Computed values

compound  symmetry  case  method  remark  result  measured
BGa₂P₃  #8  Hg replacing B, 1 out of 6  HSE06  -  calculated widest gap near the Fermi level 1.594 eV; calculated gap between filled and empty levels 0.000 eV  -
Mg₂Te₇Zn₅  #44  neutral Mg-on-Te antisite defect (site 4 of 4), supercell of 28 atoms  DSH  -  calculated widest gap near the Fermi level 1.331 eV; calculated gap between filled and empty levels 1.331 eV  -
Ba2BiTaO6  R-3  Se substituting for Ta, 1 in 4  SCAN+rVV10  -  calculated widest gap near the Fermi level 2.347 eV; calculated gap between filled and empty levels 0.000 eV  Ba2BiTaO6 (R-3): band gap 3.2 eV (film, 40 nm, optical absorption)
Ge₅S₃SnTe₃  #1  Ga replacing Ge (site 3 of 5), 1 out of 10  r²SCAN  -  calculated widest gap near the Fermi level 0.242 eV; calculated gap between filled and empty levels 0.000 eV  -
CaO₂Sr  #123  -  GW (G₀W₀@r2SCAN)  -  calculated widest gap near the Fermi level 5.415 eV; calculated gap between filled and empty levels 5.415 eV  -
Ga₂Te₅  #87  Pd replacing Te (4-fold site), 1 out of 20  HSE06  -  calculated widest gap near the Fermi level 1.580 eV; calculated gap between filled and empty levels 1.580 eV  Ga2Te5 (I4/m): smallest direct gap 1.36 eV (film, optical absorption corrected for scattering)
AlGa₂PSb₂  #119  Se replacing Sb, 1 out of 10  r2SCAN+SOC  -  calculated widest gap near the Fermi level 0.712 eV; calculated gap between filled and empty levels 0.000 eV  -
Hf₂S₃Se₃Sn  #156  -  HISS  -  calculated widest gap near the Fermi level 1.230 eV; calculated gap between filled and empty levels 1.230 eV  -
Cu₂MgO₈P₂  #1  Sb replacing P (site 2 of 2), 1 out of 8  HSE06  doubtful  calculated widest gap near the Fermi level 3.669 eV  -
As₅In₆Sb  #5  Fe replacing In (next to 4 As), 1 out of 24  r2SCAN0  doubtful  calculated widest gap near the Fermi level 1.200 eV; calculated gap between filled and empty levels 1.200 eV  -
Al₇As₃P₄  #1  neutral P vacancy (site 2 of 2), supercell of 28 atoms  optB88-vdW  doubtful: the moment doesn't fit the electron count, so bands are partly filled on this k-mesh  calculated widest gap near the Fermi level 0.696 eV; calculated gap between filled and empty levels 0.000 eV  -
F₃O₃V₂  #1  W replacing vanadium (site 1 of 4), 1 out of 12  HSE03  doubtful: the cell isn't fully relaxed  calculated widest gap near the Fermi level 2.430 eV; calculated gap between filled and empty levels 2.430 eV; net spin moment of the cell 7 μB; largest spin moment on one atom 0.796 μB  -